Simulation summary

formula  symmetry  system  method  remark  computed band gap [eV]  measured
KLa2CuSe6  C2/c  -  HSE06  -  1.4  -
titanite-type CaAlTaO5  -  -  an optimally tuned hybrid with spin-orbit coupling  -  6.7  -
hexagonal rhodium boride Rh5B4  P63/mmc  -  PBE  -  0.0  -
NiAs-type MnSb  P63/mmc  -  PBE  -  0.0  -
perovskite-type GdRh3B  -  -  r2SCAN  -  0.0  band gap 0 eV (metallic, no gap)
tetragonal LiBePS4  I-4  -  PBE  -  2.7  -
Pd6As2Se11  P1  -  r2SCAN  -  1.0  -
monoclinic Ca2AlSbO6  P21/c  -  HSE06  -  5.1  -
monoclinic thulium silver fluoride TmAgF4  P21/m  -  HSE06  4f levels left out  4.5  -
tetragonal Cs2PbI2Cl2  I4/mmm  -  HSEsol  -  3.0  optical gap 3.04 eV (direct, exciton absorption subtracted, UV-vis diffuse reflectance)
Mn(CN)2  P42nm  -  HSE06  -  5.2  -
orthorhombic potassium dysprosium nickel oxide KDy2NiO5  Pnma  -  r2SCAN  4f levels left out  0.9  -
cubic potassium silver zirconium telluride KAg3ZrTe4  P-43m  -  HSE06  -  2.4  -
cubic K3AlF6  -  start: r²SCAN  GW (G0W0 from r²SCAN)  -  11.5  -
RbBeP  Cmce  -  HSE06  -  1.8  -
orthorhombic ordered Sr0.5Ca0.5O  Pmmn  -  r²SCAN+rVV10  -  3.9  -